First-principles data

formula, symmetry, system, experiment, theory, remark, result
Ir6Zn3ZrAl2, Immm, +1.5% biaxial strain in the (100) plane, -, HISS, -, computed band gap 0.00 eV
AgAuGe2Se2S4, Cm, -, -, HSE06+D3(BJ), -, enthalpy of formation -0.21 eV/atom
ordered In0.25Ga0.75Sb0.25As0.75, Pm, -, -, MACE-MPA-0+D3(BJ) (machine-learned potential), -, G_VRH 28.34 GPa; aggregate Young's modulus Y (VRH) 73.51 GPa; Γ-point frequency of the computational cell's topmost phonon branch 248.4 cm⁻¹; InGa3Sb4–InGa3As4 mixing energy (Pm endmembers as reference) 4.202 meV per atom; ν_VRH 0.297; Vickers hardness (empirical model) 4.280 GPa
CdZn2STe2, I-4m2, +1.5% uniaxial strain along [001], -, Stillinger-Weber (force field), without LO-TO splitting, highest-frequency Γ mode without LO–TO splitting 406 cm⁻¹
ilmenite-type manganese metagermanate, -, -, "a = 5.015, c = 14.331 Å (ilmenite); MnGeO3 (orthopyroxene, Pbca): density = 4.777 g/cm³ (calculated from lattice constants, X-ray diffraction)", r²SCAN, -, a-axis length 5.009 Å; cell length c 14.36 Å; theoretical density 5.604 g/cc; mean nearest-neighbour (NN) spacing 1.915 Å
ordered Hg0.5Zn0.5S0.5Se0.5, P6_3mc, -, -, r²SCAN, -, direction-averaged hole mass mh (harmonic mean) 0.194 m0
gamma-titanium monoaluminide, P4/mmm, -, "TiAl (L1_0, P4/mmm): density = 3.89 g/cm³; TiAl (tetragonal P4/mmm): a = 2.831, c = 4.067 Å (phase in multiphase Ta-doped Ti-Al alloy, XRD Rietveld refinement)", r²SCAN, -, a-axis length 2.815 Å; cell length c 4.054 Å; theoretical density 3.870 g/cc; mean nearest-neighbour (NN) spacing 2.815 Å; minimum first-shell distance around Al 2.815 Å; longest center-to-vertex distance in the Al coordination polyhedron 2.841 Å
Sr3VPO8, R3m, at 2.5 GPa, -, GGA-PBEsol, without LO-TO splitting, highest-frequency Γ mode without LO–TO splitting 1019 cm⁻¹
gallium monosulfide, R-3m, -, "GaS (3-layer polytype, R-3m): band gap = 2.55 eV (film, room-temperature photoluminescence)", HSE06+D3, -, computed minimum direct band gap 2.683 eV
TaW5, Cmmm, -, -, CHGNet 0.3.0 (machine-learned potential), without LO-TO splitting, highest-frequency Γ mode without LO–TO splitting 124 cm⁻¹
AuCu4, I4/mmm, -, -, GGA-PBEsol, doubtful: the cell is unstable against strain in DFT, C11 153.1 GPa; C12 180.3 GPa; C13 161.9 GPa; C33 196.1 GPa; C44 94.21 GPa
scheelite-type barium tungsten oxide, I4_1/a, -, -, HSE, -, volume 17.0 Å3/atom
TiAuZn4, P6/mmm, -, -, SevenNet-0 (machine-learned potential), -, G_VRH 30.61 GPa; aggregate Young's modulus Y (VRH) 85.00 GPa; C11 187.4 GPa; C12 116.5 GPa; C13 89.64 GPa; C33 180.6 GPa
BaTaN2, R-3m, -, -, PET-OMat-S (machine-learned potential), -, C44 95.86 GPa; ν_VRH 0.236; longitudinal acoustic velocity (polycrystalline average) 5.538 km/s; polycrystalline transverse sound velocity 3.254 km/s; elastic Debye temperature θD 437.2 K
WMo2S5Te, P3m1, -0.5% biaxial strain in the (0001) plane, -, GFN1-xTB (tight binding), doubtful: it relaxed to a cell whose proportions differ from the given one's by over 8%, energy relative to the unstrained structure 0.594 meV per atom; mean in-plane stress (negative in compression) -1.097 GPa
KSnAs, R3m, -, -, MS2, -, enthalpy of formation -0.41 eV/atom
SrCa5O6, C2/m, -, -, EV93, -, direction-averaged hole mass mh (harmonic mean) 0.926 m0
Mg5TiSn2, C222, -, -, GGA-PBEsol, without LO-TO splitting, highest-frequency Γ mode without LO–TO splitting 268 cm⁻¹
SnZnSe2, Cm, -, -, GGA-PBEsol, -, enthalpy of formation -0.42 eV/atom
RuGe2, I4/mcm, -, -, r2SCAN-L, -, enthalpy of formation -0.07 eV/atom
Mg2KInS4, I-42m, on the lattice of Mg2AgInS4, -, r²SCAN, -, mean nearest-neighbour (NN) spacing 2.443 Å; mean K-site bond distance (CN = 4) 2.809 Å
K2GeMoN4, I-4, -, -, r2SCAN+rVV10, -, volume 16.3 Å3/atom
Zr2AuZn, Pmmm, -, -, AM05, -, electronic density of states near the Fermi level (within about 0.2 eV) 0.990 states/eV per atom; avg. Fermi velocity vF 3.945 10⁵ m/s
ordered KTlSe0.5S1.5, Fmm2, -, -, DD-r2SCANH, -, computed band gap 2.64 eV